Simulation summary

We ran rev-vdW-DF2 on Sn3TiTeSe7 (Cm) and found that its atomic volume is 26 Å³/atom.
When β-Al2TiO5 (Cmcm) (-1% uniaxial strain along [001]) is calculated with HSE, the calculated energy band gap is 4.7 eV.
When TiRuRhIn (F-43m) is calculated with PET-OMat-S (machine-learned potential), the E_f is -0.5 eV atom⁻¹.
When InGaNAs (Cm, #8) is calculated with PET-OMat-S (machine-learned potential), the atomic volume is 19 Å³/atom.
When Sr2ScAgO6 (Fm-3m) is calculated with GW (G₀W₀@r2SCAN), the calculated energy band gap is 2.0 eV.
When C5H4N2O2 (P21/m) (-1% uniaxial strain along [010]) is calculated with HSE06+D3, the calculated energy band gap is 4.4 eV.
We ran GGA-PBEsol on Nb3MoRu2 (P4/mmm) (-1% biaxial strain in the (001) plane) and found that its N(E) within ~0.2 eV of EF is 0.794 states/eV per atom, its strain energy is 4.262 meV atom⁻¹ and its direction-averaged in-plane stress σip (positive for tension) is -3.922 GPa.
We ran r²SCAN on Bi2InS4I (C2/m, #12) (biaxially strained by +1.5% in the (001) plane) and found that its average electron effective mass is 0.38 m₀.
When SrCaMg2Zn2Ge4 (C222, #21) (-1% strain applied along the [001] axis) is calculated with PET-OMAD-S (machine-learned potential), the strain energy is 0.379 meV atom⁻¹ and the uniaxial stress σ (positive in tension) is -0.619 GPa.
We ran mBEEF on Al3Sb2As (Cmcm, #63) (-1.2% strain applied along the [001] axis) and found that its N(E) within ~0.4 eV of EF is 0.292 states/eV per atom.
We ran MACE-MPA-0 (machine-learned potential) on Ta4Ni3 (P6/mmm, #191) and found that its bulk modulus B is 214 GPa.
When chalcopyrite AgGaTe2 (at 0.5 GPa) is calculated with CAM-B3LYP, the calculated energy band gap is 3.5 eV. In the lab, AgGaTe2 (I-42d) at ambient pressure shows a band gap of 1.32 eV.
When CS2 (Pnma, #62) is calculated with rVV10, the atomic volume is 25 Å³/atom.
We ran r²SCAN on EuAu (Cmcm, #63) (biaxially strained by -1.6% in the (001) plane) and found that its magnetic moment is 3.7 μB per atom.
We ran GGA-PBEsol on La2FeIr4Pb3 (P-4m2, #115) and found that its magnetic moment is 0.3 μB per atom.
When U2Hf (P6/mmm, #191) is calculated with PET-OMat-S (machine-learned potential), the second-order elastic constant C44 is 92.99 GPa, the Poisson's ratio (Hill) is 0.182, the vL (polycrystal) is 3.392 km s⁻¹, the transverse elastic wave velocity in the polycrystal is 2.115 km s⁻¹ and the Debye temperature ΘD from the average sound velocity is 252.6 K.
We ran SevenNet-0 (machine-learned potential) on AlTi2NbN4 (R3m, #160) and found that its second-order elastic constant C44 is 156.8 GPa, its Poisson's ratio (Hill) is 0.305, its vL (polycrystal) is 8.776 km s⁻¹, its transverse elastic wave velocity in the polycrystal is 4.647 km s⁻¹ and its Debye temperature ΘD from the average sound velocity is 722.9 K.
We ran r²SCAN on high-temperature La2WO6 (biaxially strained by -0.75% in the (001) plane) and found that its longest O–neighbour distance in the first coordination sphere is 2.615 Å and its εzz (z normal to the (001) plane) is 0.716 %.
We ran r²SCAN on C16H6Cl2N4 (P2_1/c, #14) (at 4 GPa) and found that its average electron effective mass is 1.64 m₀.
When CoAg7 (Fm-3m, #225) is calculated with PET-OMat-S (machine-learned potential) (remark: not the ground state), the atomic volume is 17 Å³/atom.
We ran r²SCAN on ZnAl2O4 spinel (Fd-3m) (+3.6% biaxial strain in the (111) plane) and found that its average electron effective mass is 0.35 m₀.
We ran r²SCAN on NbTiW4CN5 (Pm, #6) and found that its N(E) within ~0.4 eV of EF is 0.305 states/eV per atom.
When TiNbO4 (I-4m2, #119) (in the HfNbO4 lattice) is calculated with r²SCAN, the spin polarization near the Fermi level is 77.93 % and the highest spin magnetic moment among all atomic sites is 0.610 μ_B.
We ran MGGAC on SmTeF (P4/nmm, #129) and found that its N(E) within ~0.2 eV of EF is 2.027 states/eV per atom, its spin polarization near the Fermi level is 78.48 % and its highest spin magnetic moment among all atomic sites is 5.187 μ_B.